[PBE] In₂GaN₂As in P3m1, trigonal, +2% strain applied along the [0001] axis: mean lateral strain ε_lat = -0.498 %
[PBEsol] As₂Te₃, 2D sheet, uniaxial ε = -1.5% along the shortest lattice translation: a-axis length = 3.914 angstrom, b = 10.04 angstrom, average nearest-neighbor distance = 2.711 angstrom, separation of the outermost nuclei along the surface normal = 5.997 angstrom, shortest center-to-vertex distance in the As coordination polyhedron = 2.636 angstrom, d_max from As to its first coordination shell = 2.920 angstrom
[HSE06] Cr₂Te₃ in R3̄, rhombohedral: largest on-site spin moment = 3.479 μB [experiment: Cr2Te3 (P-31c): ordered moment = 2.78 μB (for Cr, the largest of three Cr sites, by neutron scattering, on a single crystal)]
[PBE] VSTe in P3m1, trigonal, cell parameters taken from HfSTe: net magnetic moment μ = 0.41 μB/atom
[SevenNet-0 (machine-learned potential)] ordered Cd₀.₅Zn₀.₅Te in P4̄m2, tetragonal: volume per atom = 32.8 Å^3/atom
[PBEsol] Ge₃N₄ in I4̄3d, cubic, biaxially strained by -0.75% in the (111) plane (remark: doubtful): hole conductivity effective mass (directional harmonic mean) = 1.471 m_e
[PBE] Mg₇CuO₈ in P2/m, monoclinic: calculated density = 3.901 g/cm3, average nearest-neighbor distance = 2.082 angstrom, a-axis length = 5.178 angstrom, b = 3.026 angstrom, length of lattice vector c = 10.02 angstrom, angle between the a and c axes of the conventional cell = 101.1 degrees
[PBEsol] CuGaW₂O₈ in P2, monoclinic, biaxially strained by +1.5% in the (100) plane (remark: doubtful): electron effective mass = 1.47 m_e
[PBEsol] HfZr₂O₆ in C2, monoclinic: electron effective mass = 0.63 m_e
[PET-OMat-S (machine-learned potential)] TaCu₂Al in P4mm, tetragonal (remark: without LO-TO splitting): ω_max(Γ) = 307 cm-1
[PBEsol] ScTi2FeO6 in R3: formation energy = -2.80 eV/atom
[PBEsol] NbW₂S₆, 2D sheet, uniaxial ε = +2.4% along the shortest lattice translation: density of states within about 0.2 eV of the Fermi energy = 0.312 states/eV per atom
[PBEsol] CoFe in P4/mmm, tetragonal, cell parameters taken from CoPt: density of states within about 0.2 eV of the Fermi energy = 1.272 states/eV per atom, ⟨v_F⟩ = 2.922 10⁵ m/s, spin polarization near E_F = -74.31 %, largest on-site spin moment = 2.753 μB, direction-averaged ω_p = 6.220 eV, Drude plasma frequency for light polarized in the basal plane = 6.281 eV [experiment: unstrained Fe0.5Co0.5 (alloy): ordered moment = 2.9 μB (for Fe, neutron diffraction)]
[PBEsol] WN in P6₃/mmc, hexagonal: calculated density = 16.52 g/cm3, average nearest-neighbor distance = 2.175 angstrom, a-axis length = 2.825 angstrom, length of lattice vector c = 5.756 angstrom, mean distance d_avg of the 6 nearest atoms from the W site = 2.175 angstrom [experiment: WN (hexagonal, P-6m2): density = 15940 kg/m³]
[PBEsol] AgCdC12 in P6/mmm: calculated density = 3.010 g/cm3, average nearest-neighbor distance = 1.716 angstrom, a-axis length = 4.255 angstrom, mean distance d_avg of the 12 nearest atoms from the Ag site = 3.280 angstrom
[HSE06] BaHI in P4/nmm, tetragonal, applied [100]–[001] shear of +1.12%: calculated energy band gap = 3.82 eV
[rev-vdW-DF2] BN in F4̄3m, cubic: calculated energy band gap = 4.49 eV [experiment: band gap = 6.4 eV (zincblende, 300 K)]
[PBE] NbMoN₂ in P6₃/mmc, hexagonal: volume per atom = 10.5 Å^3/atom
[GW (G0W0 from PBE)] ordered In₀.₂₅Ga₀.₂₅Al₀.₅N in P3m1, trigonal: calculated energy band gap = 2.15 eV
[r2SCAN+D3(BJ)] ZnGeN₂ in P6̄m2, hexagonal (remark: doubtful): density of states within about 0.2 eV of the Fermi energy = 0.315 states/eV per atom
[GW (G0W0 from LDA)] BiTeCl in P6₃mc, hexagonal, biaxially strained by +2% in the (0001) plane: calculated energy band gap = 1.51 eV [experiment: unstrained BiTeCl (polar hexagonal layered, P63mc): band gap = 0.7 eV (optical spectroscopy)]
[r2SCAN] LiTaO₃ in R3̄c, rhombohedral, biaxially strained by +1.5% in the (0001) plane: a-axis length = 5.265 angstrom, length of lattice vector c = 13.55 angstrom, calculated density = 7.223 g/cm3, average nearest-neighbor distance = 1.996 angstrom, shortest center-to-vertex distance in the Ta coordination polyhedron = 1.991 angstrom, d_max from Ta to its first coordination shell = 1.991 angstrom [experiment: unstrained LiTaO3 (R3c): density = 7450 kg/m³ (single crystal, trigonal 3m); unstrained LiTaO3 (trigonal, R-3c): a = 5.22, c = 13.763 Å]
[SevenNet-0 (machine-learned potential)] Mg₂ZnO₃ in I4/mmm, tetragonal, biaxially strained by -1.6% in the (001) plane: elastic strain energy = 4.277 meV atom⁻¹, average in-plane normal stress (+ tensile, − compressive) = -4.506 GPa
[PET-OMat-S (machine-learned potential)] Fe3Ni2 in C2/m, -2.25% uniaxial strain along [001]: elastic strain energy = 5.779 meV atom⁻¹, applied uniaxial stress (σ > 0 for tension) = -7.565 GPa
[MACE-MPA-0 (machine-learned potential)] ordered W₀.₅Mo₀.₅B₂ in P3̄m1, trigonal, under biaxial strain of +2.4% in the (0001) plane, other dimensions fixed: elastic strain energy = 25.00 meV atom⁻¹, average in-plane normal stress (+ tensile, − compressive) = 17.02 GPa
[PET-OMat-S (machine-learned potential)] Ni5Te8 in P-3m1: minimum optical phonon frequency ω_min at the Γ point (imaginary modes negative) = 61.98 cm-1
[PBE] Cu3Au-type Ni₃Pt: density of states within about 0.2 eV of the Fermi energy = 1.634 states/eV per atom, ⟨v_F⟩ = 2.509 10⁵ m/s, spin polarization near E_F = -67.34 %, polycrystalline shear modulus in the Voigt-Reuss-Hill approximation = 90.93 GPa, E_VRH = 237.6 GPa, elastic stiffness coefficient c11 = 282.7 GPa
[PBE] karelianite (V₂O₃): formation energy = -2.29 eV/atom [experiment: formation enthalpy = -1218.8 kJ/mol, or -2.5264 eV/atom (hexagonal, 298 K)]
[PET-OMAD-S (machine-learned potential)] ordered Hf₀.₂₅Zr₀.₂₅Ti₀.₅O₂ in P4̄m2, tetragonal, biaxially strained by -1.6% in the (110) plane: volume per atom = 12.5 Å^3/atom
[HSE06] La₂ScAlO₆ in I4/m, tetragonal: calculated direct band gap = 4.950 eV
[PET-OMat-S+D3(BJ) (machine-learned potential)] HfSn₃Se₈ in P3̄m1, trigonal, biaxially strained by -1.2% in the (0001) plane: elastic strain energy = 3.042 meV atom⁻¹, average in-plane normal stress (+ tensile, − compressive) = -1.611 GPa
[LDA] WAs2 in C2/m: calculated energy band gap = 0.00 eV